{"formula": "wurtzite mercury telluride", "xc": "CAM-B3LYP", "computed band gap Eg [eV]": 2.08, "measured": "HgTe (F-43m): band gap = 0 eV (a semimetal, at an unstated temperature)"}
{"formula": "monoclinic TiCs₂F₄Cl₂", "sg": "C2/m, monoclinic", "case": "at 1 GPa", "xc": "LDA", "computed band gap Eg [eV]": 3.08}
{"formula": "rhombohedral VTlF₆", "sg": "R3̄m, rhombohedral", "case": "constrained to the TlTaF₆ lattice", "xc": "DD-RSH-CAM", "computed band gap Eg [eV]": 6.23}
{"formula": "hexagonal SiGe", "sg": "P6̄m2, hexagonal", "xc": "r2SCAN", "computed band gap Eg [eV]": 0.66, "measured": "Si0.5Ge0.5 (alloy, amorphous): optical gap = 1.43 eV (film, hydrogenated a-Si,Ge:H, about 50 at.% Ge, magnetron sputtered, Tauc plot)"}
{"formula": "rhombohedral ErCsS₂", "sg": "R3̄m, rhombohedral", "xc": "HSEsol", "computed band gap Eg [eV]": 2.79}
{"formula": "δ-hafnium nitride", "case": "+1.6% strain along [111], no Poisson relaxation", "xc": "optB88-vdW", "computed band gap Eg [eV]": 0.00, "measured": "unstrained HfN (Fm-3m): band gap = 0 eV (a metal, no gap)"}
{"formula": "Na2PbI4", "sg": "Cmmm", "case": "+2.4% biaxial strain in the (001) plane", "xc": "DD-RSH-CAM", "computed band gap Eg [eV]": 4.59}
{"formula": "orthorhombic VCdCuO₄", "sg": "Cmcm, orthorhombic", "xc": "r2SCAN", "computed band gap Eg [eV]": 1.19}